First-principles data

PET-OMAD-S (machine-learned potential) gives tetragonal TaVO₅ (tantalum vanadium oxide) (I4mm, #107) a volume per atom of 16.9 Å^3/atom. In experiments on TaVO5 (Pnma), the volume is 16.19 Å³/atom (diffraction).

PBEsol gives tetragonal Ca₂MgNiO₆ (calcium magnesium nickel oxide) (P4/mmm, #123) a volume per atom of 10.9 Å^3/atom.

PBEsol predicts that spinel nickel orthogermanate (-1.6% biaxial strain parallel to (001)) has a volume per atom of 9.7 Å^3/atom.

PET-OMat-S (machine-learned potential) predicts that orthorhombic MoTeO₄ (Cmmm, #65) has a volume per atom of 13.3 Å^3/atom.

PBE predicts that hexagonal MnS (manganous sulfide) (P6₃/mmc, #194) (at 6 gigapascals) has a volume per atom of 14.1 Å^3/atom. Measurements on MnS (F-43m) at ambient pressure find a volume of 21.95 Å³/atom (diffraction).

PBEsol gives ScSb (P63/mmc) a volume per atom of 30.3 Å^3/atom. When ScSb (Fm-3m) is measured, the volume is 25.05 Å³/atom (diffraction).

PBEsol predicts that CsCuCl3 (C2221) (-1% biaxial strain in the (001) plane) has a volume per atom of 25.3 Å^3/atom. In experiments on unstrained CsCuCl3 (P6122), the volume is 26.94 Å³/atom (diffraction).

SevenNet-0+D3(BJ) (machine-learned potential) gives trigonal MgZn₃O₄ (magnesium zinc oxide) (P3m1, #156) a volume per atom of 12.1 Å^3/atom.

PBEsol predicts that ThCr2Si2-type YIr₂Si₂ has a volume per atom of 16.2 Å^3/atom. Experiment gives YIr2Si2 (P4/nmm) a volume of 16.12 Å³/atom (293 K, diffraction).

CHGNet 0.3.0 (machine-learned potential) predicts that orthorhombic Co₆GeSi₅ (Pmm2, #25) (remark: doubtful: it relaxed to a cell whose proportions differ from the given one's by over 8%) has a volume per atom of 12.0 Å^3/atom.

PBE gives cubic Ta₃NbC₄ (tantalum niobium carbide) (Pm3̄m, #221) (+0.8% biaxial strain parallel to (001)) a volume per atom of 11.4 Å^3/atom.

PBE+D3(BJ) predicts that 4H-carborundum (P6₃mc, #186) (at 15 gigapascals) has a volume per atom of 9.7 Å^3/atom. As measured, SiC (27-layer polytype, R3m) at ambient pressure has a volume of 10.34 Å³/atom (diffraction).

PBE predicts that Zr3TiO8 (I-42m) has a volume per atom of 11.3 Å^3/atom.

PBE predicts that tetragonal Ga₄PBi₂Sb (I4̄2m, #121) has a volume per atom of 29.5 Å^3/atom.

PBEsol predicts that orthorhombic SnWO₅ (tin tungsten oxide) (Amm2, #38) has a volume per atom of 14.0 Å^3/atom.

PBE predicts that tetragonal Pr-Mn-In compound PrMn₉In₂ (P4/mbm, #127) has a volume per atom of 15.4 Å^3/atom.